Simulation summary

zinc-blende GeSi, Geᵢ defect; r2SCAN with HSE06 band edges; ZPL energy for hole capture by the +1 charge state 0.55 eV; Franck-Condon shift d_FC for capture of a hole by a center of charge +1 0.10 eV; E_em (radiative h⁺ capture, initial charge +1) 0.45 eV; PL band width W(300 K) for hole capture by the +1 state 0.17 eV
GaSe in C2/m, no. 12; r2SCAN+rVV10; V/N 25 Å³ per atom; vs measured: GaSe (P63/mmc): volume = 24.13 Å³/atom (diffraction)